Computed values

tetragonal MgHfN2 (No. 141), Sb on the Hf site (SbHf) by a hydrogen-like model (on r2SCAN's band mass) (remark: a hydrogen-like estimate) -> defect's donor level, below the conduction-band bottom 0.00 eV, defect's deepest level, from the nearer band edge 0.00 eV
tetragonal Y5Sb4S (No. 87) by DFT (r2SCAN) -> formation energy -1.55 eV/atom
Nb5Ga3 (I4/mcm) by DFT (r2SCAN) -> formation energy -0.41 eV/atom [measured: formation enthalpy -212 kJ/mol (powder, high-temperature direct synthesis calorimetry)]
thortveitite-type cadmium pyroarsenate (No. 12) by hybrid DFT (HSE06) -> theoretical band gap 3.68 eV
monoclinic NaCdGe (No. 14), (0 1 1) facet by DFT (r2SCAN) -> surface energy 0.50 J/m2
monoclinic HgGa2Se3 (No. 11) by DFT (r2SCAN) -> electronic permittivity by r2SCAN 5.57
rhombohedral MgHgSeS (No. 160), Na on the Mg site (NaMg) by the study of a defect (r2SCAN+rVV10, against HSE06's band edges) -> defect's formation energy in mid-gap, under the growth that favours it -0.19 eV
Pt9Ag17In (R3m), no spin by DFT (r2SCAN) -> density 13.85 g/cm³, cohesive energy 3.86 eV/atom, states at Fermi level 0.356 per eV per atom
tetragonal La4Pd3GeSb8 (No. 111), spin polarisation off by r2SCAN+rVV10 -> volume 25.5 Å³/atom
MgBe2Te3 (Cc) by r2SCAN+rVV10 -> volume 25.8 Å³/atom
orthorhombic Ba3Sn5 (No. 63), (1 1 1) facet by DFT (r2SCAN) -> work function 2.39 eV
rhombohedral Cs2Pt2Cd (No. 166) by r2SCAN+rVV10 -> formation energy -0.21 eV/atom